Calculated properties

Calculations on RbBaBr3 (R3c) with r²SCAN+rVV10 yield an incompressibility of 15 GPa. With DFT (r2SCAN), we obtain for AgAuSe (C2/m) an incompressibility of 32 GPa. Calculations on MgAl2Se4 (R-3m) with r²SCAN+rVV10 yield an incompressibility of 37 GPa. Calculations on Gd2Ni2O5 (Cc) with r²SCAN+U yield an incompressibility of 140 GPa. With DFT (r2SCAN), we obtain for AlV3O9 (C2/c) an incompressibility of 50 GPa. With DFT (r2SCAN), we obtain for Zr4NiP (P4/mcc) an incompressibility of 131 GPa. Calculations on La3CuGeSe7 (P6_3) with r²SCAN+rVV10 yield an incompressibility of 58 GPa. Calculations on spinel CoRh2O4 with r²SCAN+U yield an incompressibility of 201 GPa. With DFT (r2SCAN), we obtain for TiNi2Cu (Pmmn) an incompressibility of 194 GPa. Calculations on MgRh3O6 (P2/m) with DFT (r2SCAN) yield an incompressibility of 211 GPa. Calculations on Sr2Ti6O13 (C2/m) with DFT (r2SCAN) yield an incompressibility of 140 GPa. Calculations on KTbTe4 (P4/nbm) with DFT-PBEsol yield an incompressibility of 30 GPa. Calculations on CuMoO4-III (P-1) with r²SCAN+U yield an incompressibility of 110 GPa. Experimentally, it has a bulk modulus of 67 GPa (α, powder, second-order Birch-Murnaghan fit, B0' fixed at 4, high-pressure XRD). Calculations on Ni (Fm-3m) with DFT (r2SCAN) yield an incompressibility of 220 GPa. In experiments on Ni (Fm-3m), the bulk modulus is 186 GPa. With DFT (r2SCAN), we obtain for ordered ZrSn0.25Si0.75 (P2_1/m) an incompressibility of 133 GPa. With r²SCAN+rVV10, we obtain for CaCeV2O8 (I-4m2) an incompressibility of 124 GPa. Calculations on FeV(PO4)2F2 (P-1) with r²SCAN+U yield an incompressibility of 60 GPa. Calculations on ordered BeSiAs1.5P0.5 (C2) with r²SCAN+rVV10 yield an incompressibility of 90 GPa. Calculations on LaCu6Ag6 (Immm) with DFT-PBEsol yield an incompressibility of 120 GPa. Calculations on ErV4Al8 (I4/mmm) with DFT (r2SCAN) yield an incompressibility of 101 GPa. With r²SCAN+rVV10, we obtain for Tl2PdSe2 (Pbam) an incompressibility of 43 GPa. With r²SCAN+U, we obtain for CaLaFeMoO6 (Pc) an incompressibility of 179 GPa. With DFT-PBEsol, we obtain for Nb5Rh (Cmmm) an incompressibility of 204 GPa. Calculations on ScTe (Fm-3m) with r²SCAN+rVV10 yield an incompressibility of 70 GPa.